First-principles data

moschelite (HgI); r2SCAN+D3(BJ); unit cell dimension a: 4.933 Å; lattice constant c: 11.77 Å; crystal density: 7.593 g cm⁻³; average distance from each atom to its closest neighbor: 2.697 Å [experiment: a = 4.897, c = 11.649 Å (single crystal, 150 K, single-crystal X-ray diffraction), density 7.7 g/cm³ (tetragonal)]
Ti2TaNbRu4 (space group P4/mmm), +2% biaxial strain in the (001) plane; PBEsol; unit cell dimension a: 4.463 Å; lattice constant c: 6.069 Å; crystal density: 10.63 g cm⁻³; average distance from each atom to its closest neighbor: 2.697 Å; min. Ru–1NN distance: 2.695 Å; longest center-to-vertex distance in the Ru coordination polyhedron: 2.702 Å